First-principles data

SnBaN₂ [#122]
functional: r²SCAN
hole mass (harmonic mean over directions): 1.360 m_e

tetragonal IrTi
functional: r²SCAN
volume: 15 Å³ per atom
expt.: volume = 14.74 Å³/atom (diffraction)

Bi₂AgPdBa [#129]
functional: PET-MAD-S 1.6 (machine-learned potential)
formation energy: -0.6 eV per atom

RuFeV₂ [#123], m/n superlattice, m = 1, n = 1
functional: PET-OMat-S (machine-learned potential)
bulk modulus: 221 GPa

IrGe [Pnma]
functional: PET-OMat-S (machine-learned potential)
volume: 16 Å³ per atom
expt.: volume = 15.37 Å³/atom (diffraction)

ordered Cs₂.₅K₀.₅Sb [#187]
functional: r²SCAN
volume: 54 Å³ per atom

ordered In₀.₅Ga₀.₅Se, two-dimensional structure, bilayer, 0° twist, Se atop Se
functional: HSE06+D3(BJ)
remark: doubtful
ionization potential: 6.0 eV

ordered Ta₀.₅Nb₀.₅Ir₃ [#187], m/n superlattice, m = 1, n = 1
functional: LAK
remark: doubtful: it includes the strain energy of another functional's geometry
formation energy: -0.7 eV per atom

MgCa₂Ba [#99]
functional: r²SCAN
volume: 43 Å³ per atom

RuCoFeCr [#25], m/n superlattice, m = 4, n = 4
functional: r²SCAN
remark: doubtful
density of states within about 0.4 eV of the Fermi level: 0.844 states/eV per atom
spin polarisation near the Fermi level: -41.82 %
largest spin moment on one atom: 3.011 μB

SnSb [#51], m/n superlattice, m = 1, n = 1
functional: r²SCAN
density: 7.025 g/cm³
mean distance to the nearest neighbour: 3.082 Å
mean distance from Sn to its 6 nearest neighbours: 3.129 Å
mean distance from Sb to its 6 nearest neighbours: 3.123 Å
expt.: SnSb (B1, Fm-3m): density = 6.94 g/cm³

PtPdMo [#67], m/n superlattice, m = 2, n = 2
functional: r²SCAN
density: 14.59 g/cm³
mean distance to the nearest neighbour: 2.730 Å
lattice constant a: 3.897 Å
lattice constant b: 11.92 Å
lattice constant c: 7.786 Å
mean distance from Pd to its 12 nearest neighbours: 2.786 Å

Zn₄SSeTe₂ [#82]
functional: PET-MAD-S 1.6+D3(BJ) (machine-learned potential)
bulk modulus: 58 GPa

CdCoNiIn [F-43m]
functional: OFR2
remark: not the ground state
volume: 15 Å³ per atom

CdRu2P [Cmcm]
functional: PBEsol+DMFT
largest lasting moment of a d shell in the paramagnet: 0.160 μB
largest instantaneous moment of a d shell: 1.446 μB
mass enhancement of the quasiparticles: 1.251

VHfSe₄ [#164], m/n superlattice, m = 1, n = 1
functional: r2SCAN+D3(BJ)
net magnetic moment: 0.2 μB per atom